CaF2-type platinum dialuminide, strained +3.38% in shear between [001] and [110] by r2SCAN+rVV10 => mean density of states in a window of roughly ±0.2 eV centred on EF 0.377 states/eV per atom, mean Fermi velocity ⟨vF⟩ 10.26 10⁵ m/s, strain energy per atom 3.039 meV per atom, τ 1.610 GPa
Mg2CdAu3Zn2 in Immm by DFT-PBEsol => mean density of states in a window of roughly ±0.2 eV centred on EF 0.271 states/eV per atom, G_VRH 29.56 GPa, Hill-averaged Young's modulus 79.99 GPa, Poisson's ratio (Voigt–Reuss–Hill average) 0.353, longitudinal acoustic velocity (polycrystalline average) 3.463 km s⁻¹, transverse acoustic velocity vT in polycrystalline form 1.650 km s⁻¹
CaMoB4 in P6/mmm by DFT-r2SCAN => mean density of states in a window of roughly ±0.2 eV centred on EF 0.201 states/eV per atom, direction-averaged Drude plasma frequency 4.611 eV, ab-plane unscreened plasma frequency 5.348 eV, bare c-axis plasma frequency ωp,c 2.566 eV, direction-averaged ρλ 15.31 10⁻¹⁶ Ω m², ρ0λ within the basal plane 11.64 10⁻¹⁶ Ω m²
Mg2ZrN2 in P-3m1, -1% [0001] uniaxial strain by rSCAN => mean density of states in a window of roughly ±0.2 eV centred on EF 0.234 states/eV per atom, strain energy per atom 0.969 meV per atom, uniaxial stress (+ tensile, − compressive) -2.245 GPa
Pt2CuLi in Pmmm, lattice parameters set to Pt2CuZn values by TM => mean density of states in a window of roughly ±0.2 eV centred on EF 0.732 states/eV per atom, mean Fermi velocity ⟨vF⟩ 3.940 10⁵ m/s
Hf4N in Cmmm by TPSS => mean density of states in a window of roughly ±0.2 eV centred on EF 0.474 states/eV per atom
GeCu in P6_3/mmc by vdW-DF3-opt2 => mean density of states in a window of roughly ±0.2 eV centred on EF 0.344 states/eV per atom
Hf4PdZn in Cmmm by DFT-PBEsol => mean density of states in a window of roughly ±0.2 eV centred on EF 0.468 states/eV per atom, G_VRH 56.03 GPa, Hill-averaged Young's modulus 147.4 GPa, Poisson's ratio (Voigt–Reuss–Hill average) 0.316, longitudinal acoustic velocity (polycrystalline average) 4.013 km s⁻¹, transverse acoustic velocity vT in polycrystalline form 2.082 km s⁻¹
hafnium diarsenide (HfAs2) in P4/nmm by revTPSS => mean density of states in a window of roughly ±0.2 eV centred on EF 0.304 states/eV per atom
ZrMoW4 in F-43m by DFT-HSE06 => mean density of states in a window of roughly ±0.2 eV centred on EF 0.646 states/eV per atom
Nb3Cu2 in I4/mmm, external pressure of 4 GPa by DFT-HSE06 => mean density of states in a window of roughly ±0.2 eV centred on EF 0.459 states/eV per atom
Sc2SnSb in R-3m by DFT-HSE06 => mean density of states in a window of roughly ±0.2 eV centred on EF 0.354 states/eV per atom, mean Fermi velocity ⟨vF⟩ 6.530 10⁵ m/s, G_VRH 23.85 GPa, Hill-averaged Young's modulus 63.94 GPa, single-crystal elastic constant C11 90.49 GPa, single-crystal elastic constant C12 45.44 GPa
AuPd2Sn in P4/mmm by DFT (LDA) => mean density of states in a window of roughly ±0.2 eV centred on EF 0.607 states/eV per atom, mean Fermi velocity ⟨vF⟩ 4.592 10⁵ m/s
TiMo3 in P4/mmm by OFR2 => mean density of states in a window of roughly ±0.2 eV centred on EF 0.789 states/eV per atom, mean Fermi velocity ⟨vF⟩ 5.505 10⁵ m/s, energy relative to the Immm phase 38.44 meV per atom
Fe3Ge in Pm-3n by DFT-HSE06 => mean density of states in a window of roughly ±0.2 eV centred on EF 0.283 states/eV per atom, spin polarization P close to the Fermi level -49.54 %, maximum spin magnetic moment on a single atom 3.032 μ_B [lab value: Fe3Ge (Pm-3m): ordered moment 2.2 μB (for Fe, magnetization and Mossbauer spectroscopy)]
LaTi2Ga2 in I4/mmm by DFT-r2SCAN => mean density of states in a window of roughly ±0.2 eV centred on EF 0.779 states/eV per atom, spin polarization P close to the Fermi level 7.20 %, maximum spin magnetic moment on a single atom 0.961 μ_B
CdAg in I4_1/amd, lattice parameters set to AuAg values by DFT-PBEsol => mean density of states in a window of roughly ±0.2 eV centred on EF 0.273 states/eV per atom, mean Fermi velocity ⟨vF⟩ 13.60 10⁵ m/s, direction-averaged Drude plasma frequency 9.496 eV, ab-plane unscreened plasma frequency 9.493 eV, bare c-axis plasma frequency ωp,c 9.502 eV, direction-averaged ρλ 8.164 10⁻¹⁶ Ω m²
ZrRh in Pnma by HSE12s => mean density of states in a window of roughly ±0.2 eV centred on EF 0.321 states/eV per atom
lead dioxide (PbO2) in C2/m, [010] axis strained by +3%, remaining dimensions unchanged by r2SCAN-L => mean density of states in a window of roughly ±0.2 eV centred on EF 0.214 states/eV per atom
Pt6Zn2N in Fm-3m by DFT-PBEsol => mean density of states in a window of roughly ±0.2 eV centred on EF 0.576 states/eV per atom, single-crystal elastic constant C11 280.6 GPa, single-crystal elastic constant C12 210.9 GPa, single-crystal elastic constant C44 -8.04 GPa
HfMo2CN2 in I4mm, lattice parameters set to HfNb2CN2 values by optPBE-vdW => mean density of states in a window of roughly ±0.2 eV centred on EF 0.493 states/eV per atom
cobalt monoboride (CoB) in Pnma, (001) in-plane biaxial strain of -0.8% by DFT-r2SCAN => mean density of states in a window of roughly ±0.2 eV centred on EF 0.173 states/eV per atom, strain energy per atom 1.548 meV per atom, mean in-plane normal stress in the tension-positive convention -4.342 GPa
Ti3Ir2NiAl3 in P-62m, under biaxial strain of +4.5% in the (0001) plane, other dimensions fixed by WC => mean density of states in a window of roughly ±0.2 eV centred on EF 0.469 states/eV per atom
Ba2PtAu in Amm2, external pressure of 6 GPa by HSE12s => mean density of states in a window of roughly ±0.2 eV centred on EF 0.526 states/eV per atom, mean Fermi velocity ⟨vF⟩ 5.299 10⁵ m/s
HfZrCuZn in P4mm by DFT-HSE06 => mean density of states in a window of roughly ±0.2 eV centred on EF 0.765 states/eV per atom, mean Fermi velocity ⟨vF⟩ 2.947 10⁵ m/s
Hf2Nb2N3 in Imm2 by HSE12 => mean density of states in a window of roughly ±0.2 eV centred on EF 0.300 states/eV per atom
MgSi in Cmcm by DFT-r2SCAN => mean density of states in a window of roughly ±0.2 eV centred on EF 0.312 states/eV per atom, mean Fermi velocity ⟨vF⟩ 7.804 10⁵ m/s, direction-averaged Drude plasma frequency 5.813 eV, direction-averaged ρλ 13.14 10⁻¹⁶ Ω m²
TaIr in P4/mmm, +1% [100] uniaxial strain by DFT-r2SCAN => mean density of states in a window of roughly ±0.2 eV centred on EF 0.709 states/eV per atom, mean Fermi velocity ⟨vF⟩ 6.501 10⁵ m/s, strain energy per atom 1.871 meV per atom, uniaxial stress (+ tensile, − compressive) 3.690 GPa
PtGaGe in F-43m, on the lattice of CoGaGe by OFR2 => mean density of states in a window of roughly ±0.2 eV centred on EF 0.292 states/eV per atom, mean Fermi velocity ⟨vF⟩ 9.847 10⁵ m/s
TiNbWN3 in P-6 by AM05 => mean density of states in a window of roughly ±0.2 eV centred on EF 0.070 states/eV per atom
Mo2Ru3Ni in P-6m2, strained +6.75% in shear between [11-20] and [1-100] by HISS => mean density of states in a window of roughly ±0.2 eV centred on EF 0.596 states/eV per atom, spin polarization P close to the Fermi level -3.76 %, maximum spin magnetic moment on a single atom 0.973 μ_B
LuPd2Sn in Fm-3m, on the lattice of ScPd2Sn by OFR2 => mean density of states in a window of roughly ±0.2 eV centred on EF 0.418 states/eV per atom, mean Fermi velocity ⟨vF⟩ 5.722 10⁵ m/s